Computed values

Compound; Symmetry; Case; Method; Result; observed
CoPt3; Pm-3m; -; revTPSS; E_f -0.07 eV atom⁻¹; -
orthorhombic gadolinium scandium oxide; -; -; DFT-LDA; cell volume per atom 11.9 Å³ per atom; volume 12.47 Å³/atom (diffraction)
benitoite (BaTiSi3O9); -; -; LAK; "elastic constant C33 226 GPa; elastic constant C44 62.6 GPa; elastic constant C66 64.8 GPa"; -
magnetoplumbite-type barium ferrite; -; based on the r²SCAN + U crystal structure; HSE06 hybrid DFT; calculated band gap Eg 2.68 eV; -